| compound | space group | case | experimental value | theory | result |
|---|---|---|---|---|---|
| Bi2SnBa(0 0 1) surface | #63 | 9.0 Å thick film | - | DFT (r2SCAN) | density of electronic states g(E) within roughly 0.2 eV on either side of the Fermi level 0.370 states/eV per atom |
| Mg2Ni3B | R-3m | neutral B-on-Ni antisite, 24-atom cell, from the pure elements | - | DFT-PBEsol | energy of formation 1.01 eV |
| InHf3Ti12 | #44 | - | - | DFT (r2SCAN) | cell volume per atom 18.5 Å3/atom |
| Al3Pd2La | #191 | - | a = 5.508, c = 4.227 Å (diffraction) | DFT (r2SCAN) | lattice parameter a 5.501 Å; unit-cell parameter c 4.249 Å |